First-principles data

Task: estimate the r²SCAN result for CaPtGa2O5 (Cmcm, no. 63).
Answer: mass density 6.01 g cm⁻³, decomposition energy (negative if stable) 47 meV/atom and cohesive energy (E_coh) 5.06 eV atom⁻¹

Q: What does r²SCAN+rVV10 give for the (001) surface of CdBr2Cl3 (P-1) (remark: perhaps lowered by a distortion)?
A: The surface formation energy is 0.2 J m-2.

Q: What does HSE give for andalusite (Al2SiO5)?
A: The calculated E_gap is 6.8 eV.
Experimentally, it has a band gap of 9.2 eV (andalusite, 300 K, normal-incidence specular reflectance).

Q: What does r²SCAN give for Cu3InO3 (C2/c, no. 15)?
A: The total magnetic moment per atom is 0.0 μB per atom.

Task: estimate the r²SCAN result for the (10-12) surface of Ta2OsC (P63/mmc).
Answer: surface formation energy 2.6 J m-2

Task: estimate the r²SCAN+rVV10 result for vaterite-type YBO3 (C2/c).
Answer: cell volume per atom 11 A^3/atom
As measured, YBO3 (Cmcm) has a volume of 10.89 Å³/atom (diffraction).

Task: estimate the r²SCAN+rVV10 result for NaCdInSb2 (P2/m).
Answer: shear modulus 15 GPa and E-modulus 40 GPa

Task: estimate the r²SCAN+U result for Sr2Ti2AsF5 (P4/nmm, no. 129).
Answer: total magnetic moment per atom 0.0 μB per atom